DFT results

SiGe$_3$O$_8$ (space group C2) (under uniaxial strain of +1% in the [010] direction) was studied in PBEsol, where its mean electron mass equals 0.50 electron masses. Measurements on MgZnO2 (alloy, P63mc) find a band gap of 4.5 eV (film). Within PBEsol, MgZnO2 (space group C2/m) (+2% uniaxial strain along [010]) is found to have a computed smallest direct gap of 1.871 eV. SnGeO3 (space group Amm2) was studied in LDA, where its energy of formation equals -1.58 eV per atom. Within PBEsol, Fe$_3$NiO$_4$ (space group Pmmm) ((001) in-plane biaxial strain of +2%) is found to have a volume of 9.5 Å³ per atom.